barium gallate (BaGa2O4) [I41/a] by SevenNet-l3i5 (machine-learned potential) -> lowest ω_opt(Γ) (< 0 if imaginary) -60.42 1/cm
InAlSb2 [P-4m2], at 3 GPa by LDA -> atomic volume 29.7 A^3/atom
LaRh2Si2C [I4/mmm], at the lattice parameters of LaRh2Si2N by PBEsol -> computed Eg 0.00 eV
AgCuAu2 [Pmm2] by HSE06 -> computed Eg 0.00 eV
Sn2SiS2Se4 [P3m1], at 2 GPa by PET-OMat-S+D3(BJ) (machine-learned potential) (remark: without LO-TO splitting) -> highest Γ-point phonon frequency 443 1/cm
Ti3Ag2Ga [P4/mmm] by HSE06 -> formation energy -0.06 eV per atom
Ru2PtPd [P4/mmm] by SevenNet-0 (machine-learned potential) -> atomic volume 14.7 A^3/atom
In2S2Se [R-3m] by HSE06+D3 -> computed Eg 1.21 eV
Cs2K2OIBr [I4mm] by r²SCAN+D3(BJ)-ATM -> static dielectric constant ε0 6.5
β-BaHfP2O8 by r2SCAN -> formation energy -3.17 eV per atom
LaRu2B2 [Fddd] by HSE06 -> Debye temperature ΘD from the average sound velocity 382.1 K; vs lab value: LaRu2B2 (LaRu2B2-type orthorhombic, F222): Debye temperature = 343 K (ceramic, calorimetric, heat capacity)
Ca3ZnAg2 [P4/mmm] by r2SCAN -> out-of-plane (c-axis) ρλ product 10.21 10⁻¹⁶ Ω m²